DFT results

Na3AlGa2O6 [C2/m] / PBEsol / lowest optical phonon at the zone centre (negative if imaginary) 165.0 cm⁻¹ / mean electronic relative permittivity 3.397 / long-wavelength refractive index (mean over directions) 1.843
GdIr3Pt2 [P6/mmm] / TM / density of states within about 0.2 eV of the Fermi level 0.795 states/eV per atom / spin polarisation near the Fermi level 1.10 % / largest spin moment on one atom 6.766 μB
Ti2AuAg3 [P4mm] / PBEsol / formation energy -0.13 eV/atom
Ca2GdO3 [P-3m1] / r2SCAN (remark: not the ground state) / density of states within about 0.2 eV of the Fermi level 0.222 states/eV per atom / spin polarisation near the Fermi level -11.24 % / shear modulus (Hill average) 82.91 GPa / Young's modulus (Hill average) 204.6 GPa / elastic constant C11 231.9 GPa / elastic constant C12 69.55 GPa
TaMoN2 [Pmn2_1] / r2SCAN / density 10.19 g/cm³ / mean distance to the nearest neighbour 1.970 Å / lattice constant a 3.196 Å / lattice constant b 5.168 Å / lattice constant c 6.016 Å / mean distance from the Mo site to its 4 nearest neighbours 2.029 Å
Al5As4Sb [Imm2] / r2SCAN / computed band gap 1.24 eV
Na2Ca2AsP [P-4m2] / r2SCAN / volume 26.6 Å³/atom
Pt3Ga [Fmmm] / PBEsol / volume 14.9 Å³/atom; vs expt.: Pt3Ga (P4/mbm): volume 14.76 Å³/atom (diffraction)